Simulation summary

We ran GGA-PBEsol on CoNi$_2$B$_3$ (C2/m) (pressure: 6 GPa) and found that its electronic density of states near the Fermi level (within about 0.4 eV) is 0.362 states/eV per atom.
We ran HSE03 on SrPbZr$_2$O$_6$ (I$\bar{4}$2m) (+3% (001) biaxial strain, out-of-plane dimension fixed) and found that its calculated band-gap energy is 4.26 eV.
We ran GGA-PBEsol on WMoO$_6$ (Amm2) (+2% (001) biaxial strain, out-of-plane dimension fixed) and found that its lowest optical phonon frequency at Γ (imaginary shown as negative) is -172.8 cm-1.
When YIn$_3$N$_4$ (Pmmm) is calculated with MS2 (remark: doubtful), the electronic density of states near the Fermi level (within about 0.2 eV) is 0.008 states/eV per atom.
We ran HSE06@PBE on paraelectric LiNbO$_3$ (R$\bar{3}$c) and found that its calculated band-gap energy is 4.46 eV. In experiments on LiNbO3 (R3c), the band gap is 4.0 eV (approximate value).
We ran mBJ on CdZn2S2Se (P3m1) (+2.4% biaxial strain in the (0001) plane) and found that its m$_e$* is 0.24 mₑ.
We ran GGA-PBE on InNbO4 (P2/c) and found that its atomic volume is 12.5 Å^3/atom. In experiments on InNbO4 (P2/c), the volume is 11.96 Å³/atom (diffraction).
When V$_2$MnCoAs$_2$ (R3m) (ε$_{biax}$ = -3% in the (11$\bar{2}$0) plane) is calculated with PBE+U, the strain energy per atom is 27.19 meV/atom and the mean biaxial stress (tension positive) is -10.79 GPa.
We ran GGA-PBE on Co$_3$Sn$_2$S$_2$ (R$\bar{3}$m) (ε$_{biax}$ = -1% in the (0001) plane) and found that its lattice strain Δd/d$_0$ of the (0001) planes is 0.605 %.
We ran r²SCAN on TaNbVC$_2$ (R3m) (+1.5% axial strain in the [0001] direction) and found that its electronic density of states near the Fermi level (within about 0.2 eV) is 0.385 states/eV per atom, its strain energy per atom is 3.253 meV/atom and its σ$_{uniaxial}$ (tensile > 0) is 5.685 GPa.
When KFeBO$_3$ (P2$_1$2$_1$2$_1$) is calculated with PBE+U, the length of lattice vector a is 7.011 Å, the b lattice parameter is 7.028 Å and the cell length c is 7.051 Å.
We ran LAK on TiTaNb$_2$ (Pmmm) and found that its electronic density of states near the Fermi level (within about 0.2 eV) is 1.478 states/eV per atom and its mean Fermi speed is 4.269 10⁵ m/s.
When MgN$_2$ (I4/mmm) is calculated with RPBE, the atomic volume is 10.5 Å^3/atom.
We ran GGA-PBEsol on Cd$_3$Hg$_3$SeTe$_5$ (Cm) and found that its formation energy is -0.26 eV per atom.
We ran PET-MAD-S 1.6 (machine-learned potential) on RuAl (P2$_1$3) and found that its atomic volume is 13.8 Å^3/atom. As measured, RuAl (Pm-3m) has a volume of 13.39 Å³/atom (diffraction).
When cubic SrTiO$_3$ (Pm$\bar{3}$m) (ε$_{biax}$ = -0.8% in the (001) plane) is calculated with LDA, the ρ is 5.351 g cm⁻³, the mean NN distance is 2.079 Å, the shortest center-to-vertex distance in the Sr coordination polyhedron is 2.709 Å, the d$_{max}$ from Sr to its first coordination shell is 2.726 Å and the lattice strain Δd/d$_0$ of the (001) planes is 0.475 %. Experimentally, unstrained SrTiO3 (tausonite, cubic perovskite, Pm-3m) has a density of 5.12 g/cm³.
We ran r²SCAN on Nb$_3$AlC$_2$ (P6$_3$/mmc) and found that its formation energy is -0.68 eV per atom.
When CsCl-type LaZn is calculated with LDA, the electronic density of states near the Fermi level (within about 0.2 eV) is 1.075 states/eV per atom and the mean Fermi speed is 4.045 10⁵ m/s.
We ran r²SCAN on Al$_3$InN$_4$ (I4/mmm) (+1.2% axial strain in the [001] direction) (remark: doubtful) and found that its harmonic average of the effective mass of holes over crystal directions is 0.463 mₑ.
We ran GFN1-xTB (tight binding) on WSe$_3$ (P4/nmm) and found that its atomic volume is 31.4 Å^3/atom.
We ran PW91 on orthorhombic PtSi (Pnma) and found that its electronic density of states near the Fermi level (within about 0.2 eV) is 0.233 states/eV per atom.
We ran PET-OMat-S+D3(BJ) (machine-learned potential) on In4TeSe2S (P3m1) (P3m1 order with 25% unlike pairs) and found that its atomic volume is 30.1 Å^3/atom.
We ran PET-OMAD-S (machine-learned potential) on In6N5P (P3m1) (+1.6% biaxial strain in the (0001) plane) and found that its atomic volume is 17.2 Å^3/atom.
When Ge$_5$SnN$_8$ (Pm) (ε$_{biax}$ = -0.5% in the (100) plane) is calculated with r²SCAN, the atomic volume is 12.9 Å^3/atom.